DFT results

ordered Hf₀.₅Zr₀.₅O₂ (space group P4̄m2, #115) (-1.2% biaxial strain in the (001) plane) was studied in GW (G0W0@PBE), where its calculated electronic band gap equals 5.94 eV. Within GW (G0W0@PBE), ordered GaTe₀.₅Se₀.₅ (space group P6̄m2, #187) (at 4 GPa) (remark: doubtful: the step to a band edge, which was taken from another method's bands, may not hold here) is found to have a calculated electronic band gap of 0.53 eV. Experiment gives GaTe0.5Se0.5 (alloy, monoclinic, C2/m) a band gap of 1.8 eV (nanostructure, photoluminescence).